Computed values

Calculations on Sc2BiSb (R-3m) with DFT (r2SCAN) yield a V/N of 26 A^3/atom.
With r²SCAN+rVV10, we obtain for barium triselenide (BaSe₃) (P4̄2₁m, tetragonal) a V/N of 28 A^3/atom. When it is measured, the volume is 28.15 Å³/atom (diffraction).
With hybrid DFT (HSE06), we obtain for KNiF₅ (P2₁2₁2₁, orthorhombic) a calculated direct band gap of 3.52 eV.
With DFT (r2SCAN), we obtain for Th₂VN₃ (Immm, orthorhombic) a maximum magnetic moment on an individual atom of 1.25 μ_B, a saturation magnetisation μ_0M_s of 0.00 T, a magnitude of the spin polarisation P at the Fermi energy of 0.00 % and a min(E_non-FM) − E_FM of -84 meV per magnetic atom.
With r²SCAN+rVV10, we obtain for BeSi₃B₂₁As₃ (P1, triclinic) an E_f of 0.0 eV/atom.
Calculations on the (10-10) surface of In3O3(BO3) (P63/m) with DFT (r2SCAN) yield a surface energy per unit area of 0.9 J/m2.
Calculations on the (101̄4) surface of Ba₆NiHf₅O₁₈ (R3̄m, rhombohedral) (spin polarisation off) with r²SCAN+rVV10 yield an E_vac − E_VBM of 4.5 eV.
With DFT (r2SCAN), we obtain for the (110) surface of Cs₂Mg₂(SO₄)₃ (P2₁3, cubic) (remark: perhaps lowered by a distortion) a surface energy per unit area of 0.7 J/m2.
With DFT (r2SCAN), we obtain for LaMg11Zn (C2/m) an ω_max(Γ) without LO-TO splitting of 347 cm^-1, a lowest optical phonon frequency of 60 cm^-1 and a vibrational frequency of lanthanum moving in phase with its own copies of 90 cm^-1.
Calculations on FeTa2O6 (P42/mnm) with r²SCAN+U yield a V/N of 12 A^3/atom. Experimentally, it has a volume of 11.52 Å³/atom (diffraction).
Calculations on LaPt (Cmcm, orthorhombic) with r²SCAN, for the best-conducting or the mean polarisation (remark: above a zero of ε1 at 1.60 eV that is too damped to count) yield a lowest plasmon energy for the electric field along the most conductive direction or averaged over directions of 11.22 eV.
Calculations on ordered CsInTe₀.₅S₁.₅ (Cm, monoclinic) with r²SCAN+rVV10 with the gap of HSE06, with independent particles yield an imaginary part of the film's refractive index at 193 nm of 1.53 and a refractive index n of the film at 193 nm of 2.14.
Calculations on SnGe3O8 (Cmmm) with hybrid DFT (HSE06) yield a calculated direct band gap of 3.36 eV and a density ρ of 6.47 g cm⁻³.
With DFT (r2SCAN), we obtain for the (201̄) surface of Ta₅Nb₄Ni₂₈ (C2/m, monoclinic) (spin polarisation off) an electron work function of 4.2 eV.
With hybrid DFT (HSE06), we obtain for SrBe3O4 (P-62c) a calculated direct band gap of 5.73 eV and a calculated band gap in the presence of spin-orbit coupling of 5.71 eV.
With DFT (r2SCAN), we obtain for tungsten trioxide (WO₃) (P2, monoclinic) a density ρ of 6.73 g cm⁻³, an energy relative to competing phases of -44 meV atom⁻¹ and an atomization energy per atom of 6.43 eV/atom. Experiment gives WO3 (P21/c) a density of 7.16 g/cm³ (specific gravity) and a cohesive energy of 2439.8 kJ/mol (enthalpy of atomisation at 298.15 K).
With DFT (r2SCAN), we obtain for RbCo₂Sb₂ (I4/mmm, tetragonal) a maximum magnetic moment on an individual atom of 1.61 μ_B, a saturation magnetisation μ_0M_s of 0.00 T and a magnitude of the spin polarisation P at the Fermi energy of 0.00 %.
With r²SCAN+rVV10, we obtain for PH₂F₃ (Imm2, orthorhombic) a bulk modulus of 13 GPa.
With strained cells' levels (r²SCAN, without spin-orbit coupling), we obtain for NaCu₃TiSe₄ (Cm, monoclinic) a CBM deformation potential E_def of 0.4 eV.
With DFT (r2SCAN), we obtain for Cu2InBSe4 (I-4) an E_f of -0.3 eV/atom.
Calculations on CdGa₆As₄Se₄ (F4̄3m, cubic) with r²SCAN+rVV10 yield an E_f of -0.5 eV/atom.
With r²SCAN+rVV10, we obtain for the (112̄3) surface of trifluoramine oxide (NOF₃) (R3m, rhombohedral) a surface energy per unit area of 0.1 J/m2.
With DFT (r2SCAN), we obtain for Sc₃Rh₄In (Im3̄m, cubic) a density ρ of 8.39 g cm⁻³, an energy relative to competing phases of -7 meV atom⁻¹, an atomization energy per atom of 5.54 eV/atom and a density of states at the Fermi level of 0.23 per eV per atom.
With G0W0@HSE06 with spin-orbit coupling, we obtain for ordered CdGeAs₀.₅P₁.₅ (C2, monoclinic) (start: HSE06) a calculated E_gap of 1.5 eV.